Calculated properties

formula; space group; case; theory; remark; result; measured
Ba4PtP; P2/m; +0.5% biaxial strain in the (010) plane; rSCAN; -; average DOS within approximately ±0.2 eV of the Fermi level 0.639 states/eV per atom; -
rhombohedral barium lanthanum ruthenium oxide Ba₂LaRuO₆; R3̄; -; DFT (LDA); not the ground state; volume per atom 15 A^3/atom; Ba2LaRuO6 (P-1): volume = 15.59 Å³/atom (diffraction)